First-principles data

According to GGA-PBEsol, tetragonal MoTaSi2P2 (P4mm, #99) (remark: without LO-TO splitting) has a highest phonon wavenumber at q = 0 (without LO–TO splitting) of 484 cm⁻¹. At the GGA-PBEsol level, cubic PbFeCo2 (Fm-3m, #225) shows a magnetic moment of 1.4 Bohr magnetons per atom. At the DFT-LDA level, tetragonal CoCu2I4 (I-42m, #121) (remark: doubtful: it includes the strain energy of another functional's geometry) shows a formation energy per atom of -0.4 eV atom⁻¹. At the HSE06+D3(BJ) level, rhombohedral Sn3SeS5 (R3, #146) (-2.25% uniaxial strain along [11-20]) shows a frequency of the lowest Γ-point optical mode (negative values denote imaginary frequencies) of 72.01 cm⁻¹. According to HSE03, BaCuAuF6 (C2) has a frequency of the lowest Γ-point optical mode (negative values denote imaginary frequencies) of 52.06 cm⁻¹. According to HISS, hexagonal Ca2NI (P63/mmc, #194) (at 0.5 GPa) has a calculated smallest direct gap of 4.051 eV. According to r²SCAN+rVV10, monoclinic BiLu2AsO8 (C2, #5) (+1.2% biaxial strain in the (001) plane) (remark: doubtful: the cells may differ in a second way, such as a distortion that only some of them made, so their differences needn't come from the stated change) has a V/N of 12 Å3/atom. According to GGA-PBEsol, W3VC4 (Pmm2) (remark: without LO-TO splitting) has a highest phonon wavenumber at q = 0 (without LO–TO splitting) of 766 cm⁻¹. At the GGA-PBEsol level, monoclinic SnCdCu2SSe3 (Cm, #8) (+1% uniaxial strain along [010]) shows an E(ε) − E(0) of 0.493 meV atom⁻¹ and an applied uniaxial stress (σ > 0 for tension) of 0.686 GPa. At the GGA-PBEsol level, tetragonal Pt8B3C (P422, #89) (on the lattice of Fe8B3C) shows a D(E) averaged from about 0.4 eV below to about 0.4 eV above EF of 0.347 states/eV per atom. At the N12 level, monoclinic Hf2GeS4Se2 (Cm, #8) shows an electron effective mass m* of 0.76 m0. According to DSH, chalcopyrite AgAlSe2 (I-42d) has a calculated E_gap of 2.9 eV. Measurements on AgAlSe2 (I-42d) find a band gap of 2.55 eV. At the GGA-PBEsol level, tetragonal Sn4PtIr (P4/mmm, #123) shows a V/N of 22 Å3/atom. At the SOGGA level, rhombohedral SnSb2S2Te2 (R3m, #160) (remark: doubtful: it includes the strain energy of another functional's geometry) shows a formation energy per atom of -0.2 eV atom⁻¹. At the r²SCAN-L level, tetragonal MoW5 (P4/mmm, #123) (on the lattice of Nb5Mo) shows a D(E) averaged from about 0.2 eV below to about 0.2 eV above EF of 0.504 states/eV per atom. According to HSE, orthorhombic Sc3La2P4As (Imm2, #44) has a V/N of 23 Å3/atom. At the vdW-DF-cx level, hexagonal RbCsI2 (P-6m2, #187) shows a V/N of 52 Å3/atom. According to HSE06+D3, alpha-carbon monoxide (at 0.5 GPa) (remark: doubtful: two programs disagree under rVV10) has a V/N of 20 Å3/atom. According to GGA-PBEsol, orthorhombic HgMgS2 (Pmn21, #31) (on the lattice of MgHgSe2) (remark: without LO-TO splitting) has a highest phonon wavenumber at q = 0 (without LO–TO splitting) of 306 cm⁻¹. According to RS-DDH, delafossite AgInO2 (R-3m) has a calculated E_gap of 2.0 eV. Experiment gives it a band gap of 1.9 eV (α, delafossite). According to PET-OMat-S+D3(BJ) (machine-learned potential), In2GaAlSb2P2 (P1) has a longitudinal wave speed cL in a polycrystal of 4.482 km/s, a polycrystalline transverse sound velocity of 2.475 km/s and a θD^el of 274.5 K. At the PET-OMat-S (machine-learned potential) level, NaAgLiSb (P63mc) (-1% biaxial strain in the (0001) plane) (remark: without LO-TO splitting) shows a highest phonon wavenumber at q = 0 (without LO–TO splitting) of 330 cm⁻¹. According to r²SCAN, Ba2SrAl2O6 (C2/m) (remark: without LO-TO splitting) has a highest phonon wavenumber at q = 0 (without LO–TO splitting) of 924 cm⁻¹. At the r²SCAN level, trigonal Cu2MgBaP2 (P-3m1, #164) (+0.5% biaxial strain in the (11-20) plane) shows a frequency of the lowest Γ-point optical mode (negative values denote imaginary frequencies) of 83.82 cm⁻¹. At the MACE-MPA-0 (machine-learned potential) level, trigonal HgMn2Mg3Se6 (P3m1, #156) (on the lattice of Mg3Mn2HgS6) (remark: without LO-TO splitting) shows a highest phonon wavenumber at q = 0 (without LO–TO splitting) of 343 cm⁻¹. According to r²SCAN, chalcopyrite-type CuPN2 (+0.8% uniaxial strain along [001]) has a cell parameter a of 4.447 Å, a c-axis lattice parameter of 7.732 Å, a volumetric mass density of 5.323 g cm⁻³, a mean NN distance of 1.758 Å, a minimum distance from N to its nearest neighbors of 1.645 Å and a maximum distance from N to its first-shell neighbors of 1.645 Å. Experiment gives unstrained CuPN2 (I-42d) a = 4.503, c = 7.616 Å (powder X-ray diffraction). At the r²SCAN+D3(BJ) level, monoclinic C2F6S (P21/m, #11) (at 3 GPa) shows a cell parameter a of 5.280 Å, a lattice constant b of 6.801 Å, a c-axis lattice parameter of 5.925 Å, a volumetric mass density of 2.723 g cm⁻³, a mean NN distance of 1.437 Å and a minimum distance from F to its nearest neighbors of 1.346 Å. At the optB88-vdW level, CaPdAlSi2 (I-4m2) shows a formation energy per atom of -0.6 eV atom⁻¹. At the MGGAC level, trigonal PtRbO6I (P312, #149) shows a calculated E_gap of 3.0 eV. At the GGA-PBEsol level, Nb2RuMo2 (I4/mmm) shows a resistivity ρ at 300 K of 32 μΩ cm. At the GGA-PBEsol level, monoclinic Al3In4P6Sb (Cm, #8) shows a V/N of 24 Å3/atom. According to GGA-PBEsol, tetragonal Ga3CoLa (I4mm, #107) (on the lattice of LaCoSi3) has a phonon-limited basal-plane resistivity at room temperature of 42.66 μΩ cm, a ρph(300 K) along c of 77.87 μΩ cm, an electron-phonon coupling strength λ of 0.861 and a mean free path le of conduction electrons at room temperature of 2.785 nm.